{"compound": "YBiO2I2", "space_group": "No. 99", "system": "+3% isotropic strain within the (001) plane", "method": "HSE06+D3(BJ)", "cell volume per atom [A^3/atom]": 23.4}
{"compound": "ZrNiCuSi2", "space_group": "I-4m2", "system": "-2.4% uniaxial strain along [100]", "method": "SOGGA", "electronic density of states near the Fermi level (within about 0.2 eV) [states/eV per atom]": 0.286, "strain energy [meV atom⁻¹]": 4.812, "σ_uniaxial (tensile > 0) [GPa]": -4.561}
{"compound": "WTaC2", "space_group": "No. 164", "method": "r²SCAN+rVV10", "cell volume per atom [A^3/atom]": 10.7}
{"compound": "ScZnRhO4", "space_group": "Imma", "method": "HSE06", "a [Å]": 6.104, "lattice parameter b [Å]": 6.153, "unit cell dimension c [Å]": 8.436, "D_calc [g/cm^3]": 5.813, "mean distance to the closest neighbouring atom [Å]": 2.009, "average distance d_avg from Sc to the 6 nearest atoms [Å]": 2.092}
{"compound": "Hf2InN", "space_group": "R3m", "method": "PBEsol", "second-order elastic constant C13 [GPa]": 103.6, "second-order elastic constant C33 [GPa]": 254.6, "second-order elastic constant C44 [GPa]": 94.55, "VRH Poisson's ratio": 0.246, "longitudinal wave velocity of the polycrystalline aggregate [km s⁻¹]": 4.783, "speed of sound (shear waves, polycrystal) [km s⁻¹]": 2.775}
{"compound": "LiSi2P3", "space_group": "No. 44", "method": "HSE06", "remark": "without LO-TO splitting", "highest Γ-point phonon frequency [1/cm]": 536}
{"compound": "Ba2C3", "space_group": "No. 58", "method": "r²SCAN", "remark": "without LO-TO splitting", "highest Γ-point phonon frequency [1/cm]": 1679}
{"compound": "CuIrGeS4", "space_group": "No. 74", "method": "SOGGA", "cell volume per atom [A^3/atom]": 16.9}
{"compound": "HgP2", "space_group": "No. 194", "method": "r²SCAN", "remark": "doubtful: it relaxed to a cell whose proportions differ from the given one's by over 8%", "minimum optical phonon frequency ω_min at the Γ point (imaginary modes negative) [1/cm]": 12.03}
{"compound": "MnFe2Al3", "space_group": "No. 123", "system": "P = 12 GPa", "method": "r²SCAN", "cell volume per atom [A^3/atom]": 11.3}
{"compound": "CuAlCOCl4", "space_group": "No. 2", "system": "under uniaxial strain of +1% in the [100] direction", "method": "PET-OMat-S+D3(BJ) (machine-learned potential)", "cell volume per atom [A^3/atom]": 23.0, "experimental value": "unstrained CuAlCOCl4 (P-1): volume = 24.41 Å³/atom (298 K, diffraction)"}
{"compound": "Ta2MnFeRu4", "space_group": "No. 139", "method": "GAM", "net magnetic moment μ [Bohr magnetons per atom]": 1.09}